First-principles data

Crystal & Symmetry & Theory & Result & experiment \\
\hline
PtGe & F$\bar{4}$3m, cubic & r²SCAN+rVV10 & volume 21.3 Å³ per atom & PtGe (Pnma): volume 16.14 Å³/atom (diffraction) \\
SnCuAg$_{2}$ & Pmm2, orthorhombic & DFT-PBEsol & longest distance from Sn to its first shell of neighbours 2.975 Å & - \\
CuPt$_{4}$Ta$_{2}$Ti$_{3}$ & P4mm, tetragonal & DFT-PBEsol & volume 15.1 Å³ per atom & - \\
ordered Hf$_{0.8}$Zr$_{0.2}$Se$_{2}$ & P$\bar{3}$m1, trigonal & PBE+D3(BJ) & calculated smallest direct gap 1.013 eV & - \\